* orthorhombic WReTe4 (Pmmn): r²SCAN+rVV10 average volume per atom 26.2 Å^3/atom
* tetradymite-type Bi2Te2Se (R-3m): MACE-MPA-0+D3(BJ) (machine-learned potential) average volume per atom 32.1 Å^3/atom
* orthorhombic YCu2BiO2Se2 (Cmm2): DFT-PBEsol average volume per atom 16.3 Å^3/atom
* hexagonal BaRh2Sn (P63/mmc), biaxially strained by -2% in the (10-10) plane: DFT-PBEsol average volume per atom 23.9 Å^3/atom
* tetragonal CSn4 (I41/amd): DFT-HSE06 average volume per atom 26.4 Å^3/atom
* RuCo6Ag3 (P3m1), +3.6% uniaxial strain along [1-100]: MACE-MPA-0 (machine-learned potential) average volume per atom 13.7 Å^3/atom
* trigonal TaWFe4 (P-3m1): DFT-PBEsol (remark: doubtful) average volume per atom 12.1 Å^3/atom
* monoclinic Mg4Pd6SnPb (C2/m): PET-OMat-S (machine-learned potential) average volume per atom 17.3 Å^3/atom
* rhombohedral Be2BO3H (R-3c): DFT-PBEsol average volume per atom 9.6 Å^3/atom
* tetragonal Ga2Se2Te (I41md), biaxially strained by -1.5% in the (001) plane: DFT-HSE06 average volume per atom 28.7 Å^3/atom [experimental value: unstrained Ga2Se2Te (I41md): volume = 28.26 Å³/atom (diffraction)]
* orthorhombic GaBN2 (Aem2): r²SCAN+rVV10 average volume per atom 10.6 Å^3/atom
* rhombohedral Au2Pb5 (R-3m), pressurized to 1 GPa: EAM (force field) average volume per atom 29.4 Å^3/atom